According to r2SCAN meta-GGA, TiNiSi-type MnNiGe has a maximum magnetic moment on an individual atom of 3.53 Bohr magnetons, a volume magnetization μ0M of 0.98 T and a magnitude of the spin polarisation P at the Fermi energy of 3 %.
At the r2SCAN meta-GGA level, rhombohedral Lu₂Mg₂Co₁₅ intermetallic (space group R3̄m, no. 166) shows a mass density of 8.70 g/cm^3, an E_hull (compound itself excluded from the hull) of 48 meV/atom, a cohesive energy (E_coh) of 4.40 eV/atom and a DOS(EF) of 0.70 per eV per atom.
At the r2SCAN+U level, tetragonal Cs₂ZnGeO₄ (space group I4̄, no. 82) shows a mass density of 5.40 g/cm^3.
At the r2SCAN+rVV10 level, hexagonal potassium scandium indium selenide (KSc₂InSe₄) (space group P6₃/mmc, no. 194) shows an enthalpy of formation of -1.63 eV/atom.
According to r2SCAN meta-GGA, orthorhombic hafnium nickel osmium boride (HfNiOsB) (space group Pmma, no. 51) has an average volume per atom of 12.4 Å^3/atom.
At the HSE06 hybrid DFT level, rhombohedral lead platinum fluoride (PbPtF₆) (space group R3̄, no. 148) shows a computed Eg (direct) of 4.47 eV.
At the r2SCAN+U level, cubic manganese iron oxide (Mn₄Fe₆O₁₃) (space group I4̄3m, no. 217) shows an enthalpy of formation of -1.71 eV/atom.
According to r2SCAN+rVV10, In2TiBr6 (space group R-3) has a magnetic moment of 0.00 μB/atom.
At the r2SCAN+rVV10 level, cubic cesium thorium bromide (Cs₂ThBr₆) (space group Fm3̄m, no. 225) shows an enthalpy of formation of -2.08 eV/atom.
According to r2SCAN+rVV10, Ag5Au3Hg4P8 (space group Pmm2) has a B0 of 73 GPa.
According to r2SCAN meta-GGA, MnTe2 (space group Fd-3m) has a maximum magnetic moment on an individual atom of 3.65 Bohr magnetons, a volume magnetization μ0M of 0.42 T, a magnitude of the spin polarisation P at the Fermi energy of 65 % and an energy of the lowest non-ferromagnetic order relative to the ferromagnetic state of 45 meV per magnetic atom. Experiment gives MnTe2 (pyrite, Pa-3) an ordered moment of 5 μB (for Mn).
According to DD-RSH-CAM with spin-orbit coupling, trigonal magnesium zinc phosphide (Mg₂ZnP₂) (space group P3̄m1, no. 164) has a computed band gap of 1.52 eV.
At the DFT (PBE) level, monoclinic Cs₃BP₂ (space group C2/c, no. 15) shows an average volume per atom of 38.0 Å^3/atom. When it is measured, the volume is 36.78 Å³/atom (diffraction).
At the HSE06 hybrid DFT level, Li2Co4O5 (space group I-4m2) shows a computed band gap of 2.82 eV.
At the r2SCAN+rVV10 level, tetragonal cesium silver barium telluride (CsAg₂BaTe₄) (space group I4mm, no. 107) (spin polarization neglected) shows a B0 of 33 GPa.
According to r2SCAN meta-GGA, trigonal BaBePH (space group P3m1, no. 156) has a magnetic moment of 0.00 μB/atom.
According to r2SCAN+rVV10, tetragonal CuAlGeSe₄ (space group I4̄, no. 82) has an enthalpy of formation of -0.56 eV/atom.
According to HSE06 hybrid DFT, ilmenite-type zinc metasilicate has a computed Eg (direct) of 6.17 eV.
According to r2SCAN meta-GGA, rhombohedral potassium platinum oxide (K₄Pt₃O₈) (space group R3̄m, no. 166) (remark: the crystal is unstable) has a reaction energy for O₂ evolution of -0.65 eV per molecule.
According to DFT (PBE), tetragonal Cs₉I₄Cl₅ (space group I4/mmm, no. 139) has an enthalpy of formation of -1.75 eV/atom.
At the r2SCAN+U level, Mn3Al2Si3O12 (space group Ia-3d) shows a mass density of 4.19 g/cm^3 and an E_hull (compound itself excluded from the hull) of -21 meV/atom. When it is measured, the density is 4.15 g/cm³ (spessartite garnet, from specific gravity).
According to r2SCAN meta-GGA, tetragonal Cs₂NbOBr₅ (space group P4/nmm, no. 129) has an enthalpy of formation of -1.81 eV/atom.
At the r2SCAN+U+rVV10 level, K2Mn3I8 (space group R-3m) shows a stabilization energy of the most stable spin configuration found, collinear or not, relative to the trial's own configuration of 0.0 meV per magnetic atom, a stabilisation energy of non-collinear magnetic order at fixed crystal structure of 0.0 meV per magnetic atom, a stabilisation energy of non-collinear magnetic order with respect to the lowest-energy collinear order of 0.0 meV per magnetic atom, an energy gain of noncoplanar order over the lowest coplanar or collinear state of 0.0 meV per magnetic atom, an energy of the FM state above the lowest magnetic order (collinear or noncollinear) of 0.0 meV per magnetic atom and a μ₀M (noncollinearity allowed) of 0.35 T.
At the r2SCAN+U level, cubic cadmium cobalt iron oxide (Cd₃Co₃Fe₂O₁₂) (space group Ia3̄d, no. 230) shows a volume magnetization μ0M of 0.25 T.
According to r2SCAN+rVV10, Au4OF2 (space group I-42d) has a computed band gap of 0.00 eV.
According to DFT (PBE), Fe2Ti3Ta2O13 (space group Pm) has a maximum magnetic moment on an individual atom of 3.30 Bohr magnetons, a volume magnetization μ0M of 0.00 T, a magnitude of the spin polarisation P at the Fermi energy of 0.0 % and an energy of the lowest non-ferromagnetic order relative to the ferromagnetic state of -56 meV per magnetic atom.
At the r2SCAN+rVV10 level, triclinic Na₂Si₅B₅₀O₁₈ (space group P1, no. 1) shows a G-modulus of 78 GPa and an E of 193 GPa.
According to r2SCAN meta-GGA, spinel silver orthomolybdate has a mass density of 6.21 g/cm^3, an E_hull (compound itself excluded from the hull) of -25 meV/atom and a cohesive energy (E_coh) of 4.56 eV/atom. When it is measured, the density is 6.18 g/cm³ (cubic, 298 K).
According to r2SCAN meta-GGA, hexagonal calcium thorium fluoride (CaThF₆) (space group P6̄m2, no. 187) has an average volume per atom of 12.9 Å^3/atom.
According to r2SCAN+rVV10, K2PtAs2 (space group Cmmm) has an enthalpy of formation of -0.53 eV/atom.
According to DFT (PBE), orthorhombic GdMoN₂S (space group Cmcm, no. 63) has a B0 of 120 GPa.
At the PBE0 level, BeCO3 (space group Ama2) shows a computed band gap of 8.85 eV.